Computed values

r2SCAN predicts that In<sub>5</sub>Ga<sub>3</sub>P<sub>3</sub>As<sub>5</sub> (Pmm2) has a computed maximum gap around the Fermi energy of 0.500 eV and a computed E<sub>gap</sub> (HOMO-LUMO) of 0.500 eV.

GW (G₀W₀@r²SCAN) predicts that CaSbO4 (P-1) has a computed maximum gap around the Fermi energy of 5.138 eV and a computed E<sub>gap</sub> (HOMO-LUMO) of 5.138 eV.

DD-PBE0 gives gold replacing silver (AuAg) in Cs<sub>2</sub>AgNbS<sub>4</sub> (P-1) (site fraction 1/4) a computed maximum gap around the Fermi energy of 3.877 eV and a computed E<sub>gap</sub> (HOMO-LUMO) of 3.877 eV.

r2SCAN predicts that sulfur replacing oxygen (SO) in Sr<sub>3</sub>CaIrO<sub>6</sub> (R-3c) (site fraction 1/24) (remark: doubtful: the cells may differ in a second way, such as a distortion that only some of them made, so their differences needn't come from the stated change) has a computed maximum gap around the Fermi energy of 2.110 eV and a computed E<sub>gap</sub> (HOMO-LUMO) of 0.103 eV.

PBEsol gives copper replacing zinc (CuZn) (site 1 of 2) in ordered Hg<sub>0.25</sub>Zn<sub>0.75</sub>S (Pmn2<sub>1</sub>) (site fraction 1/12) a computed maximum gap around the Fermi energy of 1.038 eV and a computed E<sub>gap</sub> (HOMO-LUMO) of 0.000 eV.

N12-SX gives cobalt replacing aluminum (CoAl) in Rh2O3(II)-type Al<sub>2</sub>O<sub>3</sub> (site fraction 1/16) a computed maximum gap around the Fermi energy of 5.286 eV and a computed E<sub>gap</sub> (HOMO-LUMO) of 5.286 eV. In experiments on undoped Al2O3 (phase not stated), the band gap is 8.8 eV (direct).

r2SCAN predicts that nickel replacing copper (Ni<sub>Cu</sub>) in sulvanite-type Cu<sub>3</sub>VSe<sub>4</sub> (site fraction 1/12) has a computed maximum gap around the Fermi energy of 0.664 eV and a computed E<sub>gap</sub> (HOMO-LUMO) of 0.000 eV.

HSE06 predicts that SrLaAgSSe<sub>2</sub> (Cmcm) has a computed maximum gap around the Fermi energy of 2.349 eV and a computed E<sub>gap</sub> (HOMO-LUMO) of 2.349 eV.

HSE06 gives yttrium replacing vanadium (Y<sub>V</sub>) in tetragonal scheelite BiVO<sub>4</sub> (dopant: Y, 12.5%) a computed maximum gap around the Fermi energy of 2.413 eV and a computed E<sub>gap</sub> (HOMO-LUMO) of 2.413 eV.

PBE0 predicts that a neutral silicon antisite on the tin site (SiSn) in ordered Si<sub>0.5</sub>Ge<sub>0.375</sub>Sn<sub>0.125</sub> (Amm2) (supercell size: 32 atoms) has a computed maximum gap around the Fermi energy of 1.209 eV and a computed E<sub>gap</sub> (HOMO-LUMO) of 1.209 eV.

SOGGA11-X gives a neutral phosphorus antisite on the aluminum site (PAl) (site 2 of 3) in InAl<sub>5</sub>P<sub>6</sub> (C222) (supercell size: 24 atoms) a computed maximum gap around the Fermi energy of 1.151 eV, a computed E<sub>gap</sub> (HOMO-LUMO) of 0.000 eV, a cell spin magnetic moment of 0.000 μ_B and a maximum site-projected spin moment of 0.000 μ_B.

mBJ predicts that arsenic replacing phosphorus (AsP) in KPO<sub>2</sub>H<sub>2</sub> (C2/c) (site fraction 1/4) has a computed maximum gap around the Fermi energy of 7.786 eV and a computed E<sub>gap</sub> (HOMO-LUMO) of 7.786 eV.

r²SCAN50 predicts that ordered AlAs<sub>0.6</sub>Sb<sub>0.4</sub> (Cm) has a computed maximum gap around the Fermi energy of 3.268 eV and a computed E<sub>gap</sub> (HOMO-LUMO) of 3.268 eV.

HSE06 gives titanium replacing scandium (TiSc) (site 2 of 2) in ordered Sc<sub>0.8</sub>Ga<sub>0.2</sub>N (I4/mmm) (site fraction 1/20) a computed maximum gap around the Fermi energy of 0.887 eV and a computed E<sub>gap</sub> (HOMO-LUMO) of 0.000 eV.

LDA predicts that hexagonal WO3 (P6/mmm) has a computed maximum gap around the Fermi energy of 0.333 eV and a computed E<sub>gap</sub> (HOMO-LUMO) of 0.333 eV. As measured, WO3 (hexagonal, P6/mmm) has a band gap of 2.74 eV (nanostructure, UV-vis diffuse reflectance).

r2SCAN gives cesium replacing potassium (CsK) (next to 6 Bi and 8 K) in K<sub>5</sub>AuBi<sub>2</sub> (R-3m) (site fraction 1/20) a computed maximum gap around the Fermi energy of 0.715 eV and a computed E<sub>gap</sub> (HOMO-LUMO) of 0.715 eV.

DD-RSH-CAM predicts that a neutral potassium monovacancy (VK) (9-fold site) in K<sub>7</sub>NbAs<sub>4</sub> (Pmn2<sub>1</sub>) (supercell size: 24 atoms) (remark: doubtful: the k-mesh, or the interpolation on it, may be too coarse) has a computed maximum gap around the Fermi energy of 1.197 eV. In the lab, undoped K7NbAs4 (Pmn21) shows a band gap of 1.8 eV.

HSE06 gives ScAuOSe (P21) a computed maximum gap around the Fermi energy of 2.159 eV and a computed E<sub>gap</sub> (HOMO-LUMO) of 2.159 eV.

HSE06 predicts that sulfur replacing oxygen (SO) in Ba<sub>2</sub>ZrSnO<sub>6</sub> (I4/mmm) (site fraction 1/18) has a computed maximum gap around the Fermi energy of 4.673 eV and a computed E<sub>gap</sub> (HOMO-LUMO) of 4.673 eV. In the lab, undoped BaZr0.5Sn0.5O3 (alloy, Pm-3m) shows a band gap of 4.2 eV (UV-vis diffuse reflectance at room temperature).

B3PW91 predicts that sulfur replacing fluorine (SF) (site 3 of 3) in Ge<sub>2</sub>SnF<sub>8</sub> (C2/m) (site fraction 1/24) (remark: doubtful: a hybrid seldom loses a moment, so this one has probably kept a false state from its start) has a computed maximum gap around the Fermi energy of 2.034 eV, a computed E<sub>gap</sub> (HOMO-LUMO) of 0.000 eV, a cell spin magnetic moment of 0.000 μ_B and a maximum site-projected spin moment of 0.000 μ_B.

HSE06 gives In<sub>3</sub>Al<sub>3</sub>P<sub>5</sub>As (Pmm2) a computed maximum gap around the Fermi energy of 1.972 eV and a computed E<sub>gap</sub> (HOMO-LUMO) of 1.972 eV.

r²SCAN0+SOC gives S substituting for O (site 4 of 4) in La2ZnO4 (C2/m) (2.5% S) a computed maximum gap around the Fermi energy of 5.245 eV and a computed E<sub>gap</sub> (HOMO-LUMO) of 5.245 eV.

HSE06 gives Cd substituting for Tl in TlIn5S6 (P21/m) (1 in 4) a computed maximum gap around the Fermi energy of 1.677 eV and a computed E<sub>gap</sub> (HOMO-LUMO) of 0.000 eV.

HISS predicts that mercury replacing zinc (HgZn) (site 1 of 2) in ordered Mg<sub>0.25</sub>Zn<sub>0.75</sub>Se (I-42m) (site fraction 1/12) has a computed maximum gap around the Fermi energy of 2.880 eV and a computed E<sub>gap</sub> (HOMO-LUMO) of 2.880 eV.